Calculated properties

Crystal & Space group & System & Theory & Remark & Result & measured \\
\hline
ZrPtSi$_{4}$ & Amm2 & pressurized to 12 GPa & RPBE & - & electronic density of states near the Fermi level (within about 0.2 eV) 0.436 states/eV per atom & - \\
In$_{2}$GaPSb$_{2}$ & I-4m2 & -2% uniaxial strain parallel to [001] & revTPSS & - & E$_{strain}$ 1.890 meV atom⁻¹; uniaxial normal stress (compression negative) -0.894 GPa & - \\
CoPtSi$_{2}$ & P4/mmm & - & DFT-PBEsol & - & electronic density of states near the Fermi level (within about 0.2 eV) 0.673 states/eV per atom; Fermi velocity averaged over the Fermi surface 4.472 10⁵ m/s & - \\
Rb$_{4}$TiPtBr$_{12}$ & P-3m1 & ε$_{biax}$ = +1.6% in the (0001) plane & DFT-PBEsol & - & E$_{strain}$ 1.589 meV atom⁻¹; direction-averaged in-plane stress σ$_{ip}$ (positive for tension) 0.530 GPa & - \\
titanium mononitride (TiN) & P6$_{3}$/mmc & - & DFT-PBE & doubtful & Fermi velocity averaged over the Fermi surface 3.563 10⁵ m/s & - \\
ZrMoN$_{2}$ & P-3m1 & - & DFT-PBEsol & without LO-TO splitting & highest optical phonon frequency at Γ 573 cm^-1 & - \\
ordered NiSe$_{0.5}$Te$_{0.5}$ & P-3m1 & - & DFT-PBE & - & D$_{calc}$ 7.914 g/cm3; average nearest-neighbour interatomic distance 2.566 Å; unit cell dimension a 3.877 Å; c-axis lattice parameter 10.45 Å; average Ni-site bond length (first coordination sphere) 2.591 Å & - \\
Zn$_{2}$ZrTiO$_{6}$ & R3 & - & SevenNet-l3i5 (machine-learned potential) & without LO-TO splitting & highest optical phonon frequency at Γ 638 cm^-1 & - \\
Hf$_{3}$RuN$_{4}$ & R-3m & cell parameters taken from Hf$_{3}$NbN$_{4}$ & rVV10 & - & theoretical band gap 0.00 eV & - \\
Cd$_{3}$B$_{2}$Ge$_{3}$C$_{2}$ & P-6m2 & - & PET-OMat-S (machine-learned potential) & without LO-TO splitting & highest optical phonon frequency at Γ 637 cm^-1 & - \\
LiGaSTe & Fmmm & pressurized to 1 GPa & DFT-r2SCAN & - & electronic density of states near the Fermi level (within about 0.2 eV) 0.415 states/eV per atom & - \\
tantalum mononitride (TaN) & P6$_{3}$/mmc & ε$_{biax}$ = -3% in the (0001) plane & DFT-r2SCAN & - & volume 10.3 Å3/atom & unstrained TaN (P63/mmc): volume = 9.89 Å³/atom (diffraction) \\
MnFe$_{2}$Ni$_{9}$ & P4/mmm & ε$_{biax}$ = +1.6% in the (001) plane & DFT-PBEsol & - & lattice strain perpendicular to the (001) planes -1.843 % & - \\
TaNbO$_{5}$ & Pmc2$_{1}$ & ε$_{biax}$ = +3% in the (010) plane & DFT-r2SCAN & - & volume 18.2 Å3/atom & - \\
NbWV$_{2}$O$_{8}$ & Pmmm & - & DFT-PBEsol & - & magnetization M 0.30 μ_B/atom & - \\
WCrSi$_{4}$ & Cmmm & - & DFT-PBEsol & - & electronic density of states near the Fermi level (within about 0.2 eV) 0.113 states/eV per atom & - \\